DFT results

Compound & Symmetry & System & Theory & Remark & Result & observed \\
\hline
Ca$_3$Sc$_2$O$_6$ & I4/mmm & fixed Ca$_3$Al$_2$O$_6$ cell & r2SCAN & - & mean distance to the closest neighbouring atom 1.984 angstrom; average nearest-neighbor distance at the 5-coordinate Sc site 1.905 angstrom & - \\
VSi & P2$_1$3 & - & r2SCAN & - & formation energy per atom -0.45 eV atom⁻¹ & - \\
Cu2HgPbS4 & I-42m & - & PET-OMat-S (machine-learned potential) & without LO-TO splitting & highest-frequency Γ mode without LO–TO splitting 273 cm⁻¹ & - \\
CaRhGa$_3$ & I4mm & - & BEEF-vdW & - & density of states N(E) averaged over approximately E$_F$ ± 0.2 eV 0.532 states/eV per atom & - \\
Sr$_4$SeS$_3$ & Cmmm & - & r2SCAN & - & formation energy per atom -2.45 eV atom⁻¹ & - \\
BaTiAs$_2$ & P6$_3$/mmc & fixed BaHfAs$_2$ cell & r2SCAN & without LO-TO splitting & highest-frequency Γ mode without LO–TO splitting 235 cm⁻¹ & - \\
SrRu$_2$Ge$_2$ & I4/mmm & - & BLYP & - & density of states N(E) averaged over approximately E$_F$ ± 0.2 eV 0.431 states/eV per atom & - \\
Hf$_4$Ir$_4$Bi$_3$Sb & P-43m & - & r2SCAN & - & formation energy per atom -0.78 eV atom⁻¹ & - \\
TaNbPt$_2$ & C2/m & biaxially strained by +2.4% in the (001) plane & BEEF-vdW & - & average volume per atom 17.1 Å^3/atom & - \\
V$_6$Mo$_3$MnCr$_2$ & Cmmm & ε_[010] = -1.2%, uniaxial & r2SCAN & - & a-axis length 4.240 angstrom; lattice parameter b 12.46 angstrom; unit-cell parameter c 5.970 angstrom; density ρ 7.923 g/cc; mean distance to the closest neighbouring atom 2.533 angstrom; shortest center-to-vertex distance in the Mn coordination polyhedron 2.510 angstrom & - \\
In$_3$Al$_2$P$_4$N & R3m & - & GFN1-xTB (tight binding) & without LO-TO splitting & highest-frequency Γ mode without LO–TO splitting 523 cm⁻¹ & - \\
Sr2CN2F2 & P-3m1 & +1% uniaxial strain along [1-100] & HISS & - & calculated minimum direct energy gap 5.546 eV; elastic strain energy 0.385 meV per atom; uniaxial stress (+ tensile, − compressive) 0.741 GPa & - \\
Mg$_3$Hg$_3$Se$_5$Te & P3m1 & fixed Cd$_3$Hg$_3$Se$_5$Te cell & PBEsol & without LO-TO splitting & highest-frequency Γ mode without LO–TO splitting 282 cm⁻¹ & - \\
CaVO3 & R-3c & - & r2SCAN & - & density ρ 4.358 g/cc; mean distance to the closest neighbouring atom 1.996 angstrom; a-axis length 5.327 angstrom; unit-cell parameter c 12.94 angstrom; average nearest-neighbor distance at the 6-coordinate V site 1.899 angstrom & CaVO3 (perovskite type, Pnma): density 4.291 g/cm³ (X-ray cell volume) \\
Cu3Au-type PdCu$_3$ & - & - & LDA & - & average volume per atom 11.8 Å^3/atom & volume 12.56 Å³/atom (diffraction) \\
HgHI & P1 & - & HSE06+D3(BJ) & - & lowest ω$_{opt}$(Γ) (< 0 if imaginary) -62.58 cm⁻¹ & - \\
BiP$_3$ & R3 & - & PBEsol & - & average volume per atom 23.1 Å^3/atom & - \\
In$_3$Al$_2$As$_5$ & R3m & - & HSE06 & without LO-TO splitting & highest-frequency Γ mode without LO–TO splitting 369 cm⁻¹ & - \\
beta-V$_2$N & P-31m & - & r2SCAN & - & formation energy per atom -1.10 eV atom⁻¹ & formation enthalpy -264.5 kJ/mol (298 K) \\
YHfPt$_4$Si$_2$ & P-6m2 & - & HSE06 & doubtful: it includes the strain energy of another functional's geometry & formation energy per atom -1.21 eV atom⁻¹ & - \\
CdZn4Te5 & R3m & - & PBEsol+D3 & - & formation energy per atom -0.21 eV atom⁻¹ & - \\
Pt$_2$CdGa & P4/mmm & - & LDA & - & density of states N(E) averaged over approximately E$_F$ ± 0.2 eV 0.267 states/eV per atom & - \\
Ga$_5$Sb$_2$As$_3$ & I-4m2 & - & r2SCAN & doubtful & lowest ω$_{opt}$(Γ) (< 0 if imaginary) 50.64 cm⁻¹ & - \\
HfZnAl$_2$ & Cmmm & - & HSE03+SOC & - & density of states N(E) averaged over approximately E$_F$ ± 0.4 eV 0.238 states/eV per atom & - \\
Mg$_3$CdHg$_2$Te$_6$ & C2/m & - & PBEsol & - & average nearest-neighbor distance at the 4-coordinate Te site 2.872 angstrom & - \\
Sn4Te5 & I4/m & - & MACE-MPA-0 (machine-learned potential) & - & C$_{44}$ 8.68 GPa; Hill-averaged Poisson ratio 0.271; longitudinal sound velocity v$_l$ (polycrystalline) 2.736 km/s; v$_t$ (polycrystal) 1.534 km/s; θ$_D$^el 157.9 K & - \\
Mg2PbZnSe4 & I-42m & on the lattice of Mg2HgZnSe4 & HISS+SOC & without LO-TO splitting & highest-frequency Γ mode without LO–TO splitting 312 cm⁻¹ & - \\
Ir7Ga & Fm-3m & - & r2SCAN & - & density of states N(E) averaged over approximately E$_F$ ± 0.2 eV 0.750 states/eV per atom & - \\
HfNbGe$_2$ & R-3m & - & r2SCAN & - & basal-plane ρ$_e$-ph at room temperature 48.69 μΩ-cm; c-axis electron-phonon resistivity at room temperature 59.99 μΩ-cm; λ 0.616; average distance an electron travels between collisions at room temperature 3.240 nm & - \\
TiPt$_6$Pd & P4/mmm & biaxially strained by +2% in the (001) plane & r2SCAN & - & lowest ω$_{opt}$(Γ) (< 0 if imaginary) 86.82 cm⁻¹ & - \\
Fr$_3$CsAt$_4$ & Im-3m & - & r2SCAN & - & density ρ 6.250 g/cc; mean distance to the closest neighbouring atom 4.138 angstrom; a-axis length 9.555 angstrom; average distance from Fr to its 8 nearest neighbors 4.138 angstrom; average distance from Cs to its 8 nearest neighbors 4.138 angstrom & - \\
InGaP2O8 & C2 & - & PBEsol & - & average volume per atom 15.0 Å^3/atom & - \\